First-principles data

When unstrained InSe (rhombohedral, R3m) is measured, the smallest direct gap is 1.35 eV.
Task: estimate the r2SCAN+D3(BJ) result for rhombohedral InSe (ε_biax = +2.4% in the (0001) plane, all other strains zero).
Answer: calculated minimum direct band gap 0.461 eV

Task: estimate the hybrid DFT (HSE06) result for Ba2GaVO6 (space group Fm-3m, No. 225).
Answer: calculated minimum direct band gap 2.901 eV

Task: estimate the hybrid DFT (HSE06) result for CaSnSe2 (space group R-3m, No. 166).
Answer: calculated minimum direct band gap 1.437 eV

As measured, BN (hexagonal (h-BN), P63/mmc) has a smallest direct gap of 6.4 eV (film, 300 K, photocurrent spectroscopy).
Q: What does optPBE-vdW give for w-BN (under +1.12% shear between [1-100] and [11-20])?
A: The calculated minimum direct band gap is 8.257 eV.

Q: What does HISS give for BaCdO2 (space group Pnma)?
A: The calculated minimum direct band gap is 3.072 eV.

Q: What does HSE06+D3(BJ) give for GeS2 (space group P4_2/nmc, No. 137)?
A: The calculated minimum direct band gap is 2.554 eV.

Task: estimate the DFT (r2SCAN) result for CsTlInNbTe4 (space group I222).
Answer: calculated minimum direct band gap 1.448 eV

Q: What does HISS give for Ga5As4Sb (space group Imm2)?
A: The calculated minimum direct band gap is 1.364 eV and the hole effective mass (harmonic mean over directions) is 0.167 m₀.